DFT results

Calculations on alpha-quartz GeO$_2$ with WC yield a Hill-averaged shear modulus G$_H$ of 19.99 GPa, a VRH Young's modulus of 51.68 GPa, an elastic stiffness constant C$_{11}$ of 55.20 GPa, an elastic stiffness constant C$_{12}$ of 28.48 GPa and an elastic stiffness constant C$_{13}$ of 27.25 GPa. In experiments on it, the C11 is 68.1 GPa (single crystal, Brillouin scattering), the C12 is 22 GPa (single crystal, Brillouin scattering) and the C13 is 32 GPa (single crystal, Brillouin scattering). In experiments on GeO2 (amorphous), the Young's modulus is 43 GPa. In experiments on GeO2 (amorphous, vitreous), the shear modulus is 18.1 GPa (298 K).